Calculated properties

Gd3NbO7 (Cmcm); r2SCAN meta-GGA (remark: the magnetic order is undecided); maximum atomic magnetic moment μ_max 6.87 μ_B; Js 0.00 T; ferromagnetic stabilization energy relative to the lowest competing magnetic order -3 meV per magnetic atom
MgCdZn₂Te₄ (I4̄2m), V_Zn (q = 0) defect, at the Zn-rich extreme; r2SCAN+rVV10; energy of formation 2.91 eV
CdSb₂O₆ (P3̄1m), (0001) slab; r2SCAN meta-GGA; specific surface energy 0.74 J/m2
Ag₆TlTe₂ (P4/mmm); r2SCAN meta-GGA; ΔHf -0.09 eV per atom
SmPd₂Al₃ (P6/mmm), (112̄1) slab; r2SCAN meta-GGA; specific surface energy 1.57 J/m2
Ca2Pt2Ga (C2/c); r2SCAN+rVV10; elongation ratio of the Wulff shape 1.08; flatness of the minimum-surface-energy crystal shape 1.032; Wulff area fraction of the main facet family 16 %; area-weighted mean surface energy from the Wulff construction 1.24 J/m2; ΔEf (5 nm particle) -0.833 eV per atom; Wadell sphericity of the Wulff polyhedron 0.96
Pb₅HfTi₄O₁₅ (Cm); r2SCAN meta-GGA; density ρ 8.26 g cm⁻³; energy above the convex hull of competing phases 12 meV per atom; E_coh 5.85 eV per atom
melilite-type Ba₂ZnGe₂OS₆; HSE06 hybrid DFT; computed smallest direct gap 3.36 eV; computed band gap including spin-orbit coupling 3.33 eV
Zr5N2 (C2/c), (20-1) surface; r2SCAN meta-GGA (remark: on the Zr side of (20−1), with the saddle 0.94 eV below the gas); r2SCAN E_act for surface dissociation of H₂O (gas-phase initial state) 0.00 eV
YZr2N3 (C2/m), (10-1) surface; r2SCAN meta-GGA; E_vac − EF 1.78 eV
ZrIrCu (Imma); r2SCAN meta-GGA; ΔHf -0.56 eV per atom
PdAuIn₂ (Fm3̄m), (110) slab; the study of adsorption in BEEF-vdW (on RPBE's structures); Bayesian error estimate for the COOH adsorption energy (BEEF-vdW) 0.39 eV
Zn4Te3Se (P-43m), interstitial Cl; r2SCAN+rVV10, against HSE06's band edges; position of the defect's donor level below E_CBM 1.27 eV; acceptor charge transition level referenced to the VBM 0.82 eV; depth of the defect's deepest level from the nearer band edge 0.82 eV
YMoF₆ (R3̄); r2SCAN+U; modulus of elasticity in shear 14 GPa; elastic modulus 23 GPa
Zn₃TeO₆ (trizinc tellurate) (R3̄); HSE06 hybrid DFT; computed band-gap energy 3.38 eV
pyrochlore yttrium dititanate (Fd3̄m); HSE06 hybrid DFT; computed smallest direct gap 4.52 eV
HfZr₅N₃ (C2/m); r2SCAN meta-GGA; density ρ 7.68 g cm⁻³; energy above the convex hull of competing phases 11 meV per atom; E_coh 6.83 eV per atom; N(EF) 0.42 per eV per atom
Co₂InSn (Fm3̄m); r2SCAN meta-GGA; ΔHf 0.19 eV per atom
TiPt2Cu (Pmmn); r2SCAN meta-GGA; bulk modulus B 222 GPa
Sc₅Ga₂Sb (I4/mcm), (102) slab; r2SCAN+rVV10; specific surface energy 1.37 J/m2
BaCdSe2 (Pnma), neutral Cd vacancy; r2SCAN+rVV10; total magnetic moment change ΔM upon vacancy formation 0.00 μ_B
RbYP₂O₇ (P2₁/c); DD-r2SCANH with spin-orbit coupling; computed band-gap energy 9.36 eV
FeGa₃₅N₃₆ (P3m1); r2SCAN meta-GGA; volume 11.4 A^3/atom
La2ZnBi4 (P-4m2), (113) surface; r2SCAN+rVV10; E_vac − EF 4.08 eV
Sc₃SeS₂ (Immm); r2SCAN meta-GGA; computed band-gap energy 0.00 eV
PbCu₁₆Cd₇Si₈S₃₂ (Cm); HSE06 hybrid DFT; volume 19.7 A^3/atom
L10 TiGa (P4/mmm); DFT-LDA; net magnetic moment μ 0.00 μ_B/atom
Zr₄BN₃ (R3̄m), (011̄8) slab; r2SCAN meta-GGA; adsorption energy of intact H₂ (r²SCAN) -0.20 eV
LiCaGaN₂ (P2₁/c); a hybrid's calculation of manganese's light (HSE06 ΔSCF on r2SCAN+U's structure, scaled to measurement); emission energy Eem of Mn²⁺ 1.97 eV
AgSn2Te3 (Immm); r2SCAN+rVV10; bulk modulus B 54 GPa
AgCdAlTe₃ (C222₁); HSE06 hybrid DFT; computed smallest direct gap 1.87 eV; computed band gap including spin-orbit coupling 1.63 eV
BaSn(AsO₄)₂ (C2/m); HSE06 hybrid DFT; HSE06 conduction-band complexity factor 1; me* (HSE06, lightest direction) 0.37 m_e; HSE06 electron effective mass along the heaviest direction 0.56 m_e; min[E_CB2(k) − E_CB1(k)] for k near the CBM (HSE06) 2.45 eV; assured electron Fermi-surface complexity factor Nv*K* at the HSE06 level 1; assured HSE06 electron DOS effective mass 0.47 m_e